Calculations on RuBiSb (P21/c) with DFT-PBEsol yield a bulk modulus B_0 of 118 GPa.
Calculations on the point defect Cl_{S} in SnSSe (F-43m) (1 in 16) with DFT-PBEsol (remark: doubtful) yield a substitutional energy of -0.95 eV.
Calculations on Zr3AlC2 MAX phase (P63/mmc) with DFT (LDA) yield a mean density of states in a window of roughly ±0.4 eV centred on E_F of 0.324 states/eV per atom.
Calculations on Ca2Pd2Al4SiGe (Amm2) with DFT-PBEsol yield a heat of formation of -0.70 eV per atom.
With PBEsol+D3(BJ), we obtain for AuSnBi2(100) (Pmmn) (7.8 Å film) (remark: doubtful: it includes the strain energy of another functional's geometry) a surface energy of 0.87 J/m^2.
Calculations on the (11-20) surface of wurtsalt ZnZrN2 (P3m1) (6.5 Å film) with DFT-PBEsol yield an ionization potential (IP) of 4.49 eV.
Calculations on TaNi2Al3 (P4/mmm) with WC yield a mean density of states in a window of roughly ±0.2 eV centred on E_F of 0.390 states/eV per atom.
With DFT-PBEsol, we obtain for the point defect Au_{Mo} in D019 MoCo3 (1 in 6) a mean density of states in a window of roughly ±0.4 eV centred on E_F of 1.076 states/eV per atom, a degree of spin polarisation around E_F of -15.20 %, a total spin moment per cell of 10.3 μB and a highest spin moment of any atom of 0.866 μB.
Experiment gives NaGeSbO5 (C2/c) a = 6.712, b = 8.881, c = 7.211 Å (on the paper's own axes). With DFT-r2SCAN, we obtain for NaGeSbO5 (C2/c) a lattice parameter a of 6.743 angstrom, a lattice constant b of 8.904 angstrom and a c-axis lattice parameter of 7.248 angstrom.
Calculations on V5P3 (P63/mcm) with PBEsol+DMFT yield a largest paramagnetic-state d-shell local moment at long times of 0.319 μB and a maximum instantaneous local moment of a d shell of 1.909 μB.
With LAK, we obtain for ordered Al0.5Ga0.5SI (Pc) a directional harmonic mean hole mass ⟨1/m_h*⟩⁻¹ of 0.801 mₑ.
Calculations on the neutral point defect Ge_{i} in SrCuGe (P4/nmm) (24-atom cell, from the pure elements) with DFT-HSE06 (remark: doubtful: it includes the strain energy of another functional's geometry) yield a ΔE_f of 1.44 eV.
With optB88-vdW+U, we obtain for MnNiSe2O8 (P-3m1) (remark: not the ground state) a highest spin moment of any atom of 4.694 μB.
Calculations on Ag6NiF8 (R-3) with HSEsol yield a highest spin moment of any atom of 1.769 μB.
Calculations on the neutral point defect V_{B} (site 1 of 2) in Ba2YB2O6Cl (P21/m) (48-atom cell) with DFT-r2SCAN yield a mean radial displacement of the defect's first coordination shell (positive outward) of -0.043 angstrom and a maximum atomic displacement in the host lattice of 0.589 angstrom.
Calculations on VNi2Al3(110) (P4/mmm) (3.9 Å film) with WC (remark: doubtful: it includes the strain energy of another functional's geometry) yield a surface energy of 2.05 J/m^2.
With DFT-PBEsol, we obtain for the neutral point defect Ni_{i} in Ti6NiBi2 (P31m) (27-atom cell) a mean density of states in a window of roughly ±0.4 eV centred on E_F of 0.924 states/eV per atom.
With DFT-PBEsol, we obtain for the point defect Bi_{Te} (site 4 of 5) in ordered Cd0.2Hg0.6Zn0.2Te (R3m) (1 in 20) a substitutional energy of 1.59 eV.
With DFT-r2SCAN, we obtain for the (11-20) surface of Mg2LaZn2Sn2 (R-3m) (11.7 Å film) a surface energy of 0.66 J/m^2.
With r2SCAN+SOC, we obtain for TaW4MoN6 (P3m1) a mean density of states in a window of roughly ±0.4 eV centred on E_F of 0.639 states/eV per atom.
Calculations on ordered Cd0.4Zn0.6S0.6Se0.4(100) (Imm2) (7.9 Å film) with HSEsol+SOC yield an ionization potential (IP) of 6.44 eV.
With WC, we obtain for Y2CuAgSe4 (Pm) an electron effective mass of 0.53 mₑ.
Calculations on LuSi (P21/m) with DFT-PBEsol yield a bulk modulus B_0 of 104 GPa.
With PBEsol+SOC, we obtain for europium(II) thiosilicate (P21/m) (remark: doubtful) a highest spin moment of any atom of 6.604 μB and a largest magnitude of the atomic orbital moment μ_L of 0.201 μB.
Calculations on the neutral point defect Ti_{Si} (next to 4 Mo, 2 Si and 4 Ti) in Ti2Mo4Si5 (C2/c) (44-atom cell) with SG4 yield a mean density of states in a window of roughly ±0.4 eV centred on E_F of 0.641 states/eV per atom.
With HISS, we obtain for α-tellurium(IV) oxide(101) (8.1 Å film) an electron affinity χ of 3.19 eV.
Calculations on the (110) surface of W5As4 (I4/m) (20.3 Å film) with DFT-r2SCAN yield a surface energy of 1.08 J/m^2.
With DFT-r2SCAN, we obtain for In2BiSe (C2/m) a mean density of states in a window of roughly ±0.4 eV centred on E_F of 0.340 states/eV per atom.
With SCAN+rVV10, we obtain for the point defect Sn_{Al} (4-fold site) in SrAl (Cmcm) (1 in 16) (remark: doubtful: it includes the strain energy of another functional's geometry) a substitutional energy of -0.93 eV.
With DFT-HSE06, we obtain for the (11-20) surface of MgHg2ZnTe4 (R3m) (11.3 Å film) a calculated lowest direct bandgap of 1.648 eV.
Calculations on Sc3ZnAl2(110) (P4/mmm) (9.3 Å film) with vdW-DF3-opt2 (remark: doubtful: it includes the strain energy of another functional's geometry) yield a surface energy of 1.51 J/m^2.
With DFT-HSE06, we obtain for the (110) surface of BeCN2 (I-42d) (5.4 Å film) a calculated bandgap of 6.17 eV.